crystal  space group  case  experiment  theory  result
B3 beryllium selenide  -  -  -  PET-OMAD-S (machine-learned potential)  Poisson's ratio (Hill average) 0.224; longitudinal speed of sound in a polycrystal 5.774 km/s; transverse speed of sound in a polycrystal 3.444 km/s; elastic Debye temperature 442.3 K
A15 V3Ir  Pm-3n  -  Debye temperature 460 K (calorimetric, specific heat)  GGA-PBEsol  Poisson's ratio (Hill average) 0.284; longitudinal speed of sound in a polycrystal 6.352 km/s; transverse speed of sound in a polycrystal 3.491 km/s; elastic Debye temperature 489.9 K
In3AlN4  P-43m  -  -  GGA-PBEsol  Poisson's ratio (Hill average) 0.312; Vickers hardness (empirical estimate) 9.756 GPa; longitudinal speed of sound in a polycrystal 6.126 km/s; transverse speed of sound in a polycrystal 3.203 km/s; elastic Debye temperature 441.7 K
magnesium oxide (MgO)  Fm-3m  ε_biax = -3.6% in the (111) plane  unstrained MgO (Fm-3m): transverse speed of sound 5.9974 km/s, Debye temperature 950 K (from elastic constants, approximate value); unstrained MgO (periclase, Fm-3m): longitudinal speed of sound 9.692 km/s (298 K, isotropic average from single crystal, ultrasonic interferometry); unstrained MgO (rock salt, Fm-3m): Poisson's ratio 0.185 (300 K, Hill average of single-crystal constants, ultrasonic pulse)  GGA-PBEsol  Poisson's ratio (Hill average) 0.205; longitudinal speed of sound in a polycrystal 10.22 km/s; transverse speed of sound in a polycrystal 6.228 km/s; elastic Debye temperature 991.4 K
AlRu2Mo  Fm-3m  -  -  GGA-PBEsol  Poisson's ratio (Hill average) 0.338; longitudinal speed of sound in a polycrystal 6.370 km/s; transverse speed of sound in a polycrystal 3.148 km/s; elastic Debye temperature 437.8 K
NaH  Fm-3m  -  -  GGA-PBEsol  Poisson's ratio (Hill average) 0.170; longitudinal speed of sound in a polycrystal 5.954 km/s; transverse speed of sound in a polycrystal 3.755 km/s; elastic Debye temperature 513.5 K
AuAlGa  F-43m  1 + 1 superlattice  -  GGA-PBEsol  Poisson's ratio (Hill average) 0.375; longitudinal speed of sound in a polycrystal 3.998 km/s; transverse speed of sound in a polycrystal 1.785 km/s; elastic Debye temperature 228.0 K
MgCNi3  Pm-3m  -  Debye temperature 284 K (calorimetric, T³ term of the low-temperature heat capacity)  GGA-PBEsol  Poisson's ratio (Hill average) 0.351; longitudinal speed of sound in a polycrystal 6.506 km/s; transverse speed of sound in a polycrystal 3.118 km/s; elastic Debye temperature 473.0 K